Simulation summary

compound  space group  functional  result  experimental value
thortveitite-type magnesium pyroarsenate  -  PET-OMat-S+D3(BJ) (machine-learned potential)  average volume per atom 12 Å^3/atom  volume = 11.77 Å³/atom (diffraction)
lithium thiogallate  No. 156  PBEsol  E_f -0.9 eV atom⁻¹  -